First-principles data

With DFT-PBEsol, we obtain for Sc2Pd3PtZn3 (Cm) a volume of 15.2 Å³ per atom.
Calculations on LaScHfPt2 (F222) with MS-B86bl yield a volume of 22.7 Å³ per atom.
Calculations on LaNi2AsN (Cmcm) with MACE-MPA-0 (machine-learned potential) yield a volume of 14.6 Å³ per atom.
With EAM (force field), we obtain for Pd5Al2 (C2/c) a volume of 15.4 Å³ per atom.
Calculations on AgSn4Sb5 (I4/mmm) with PET-OMat-S (machine-learned potential) yield a volume of 28.5 Å³ per atom.
With DFT-PBEsol, we obtain for Ba2CaBiO6 (R-3) a volume of 15.9 Å³ per atom.
Calculations on Li2SnS3 (Cc) with SevenNet-0 (machine-learned potential) yield a volume of 22.8 Å³ per atom. In experiments on Li2SnS3 (C2/c), the volume is 18.06 Å³/atom (296 K, diffraction).
With DFT-r2SCAN, we obtain for MgTe (P42/mnm) a volume of 35.2 Å³ per atom. When MgTe (P63mc) is measured, the volume is 33.00 Å³/atom (diffraction).
With DFT-PBEsol, we obtain for MgRh2Si (Cmcm) a volume of 14.1 Å³ per atom.
With DFT-PBEsol, we obtain for AuTe2Cl (Cm) a volume of 27.8 Å³ per atom. Experiment gives AuTe2Cl (Cmcm) a volume of 26.16 Å³/atom (diffraction).
Calculations on Au3Ag (Cmmm) with PET-OMat-S (machine-learned potential) yield a volume of 17.9 Å³ per atom.
Calculations on Rb2KCu3AsP (R3m) with DFT-r2SCAN yield a volume of 26.0 Å³ per atom.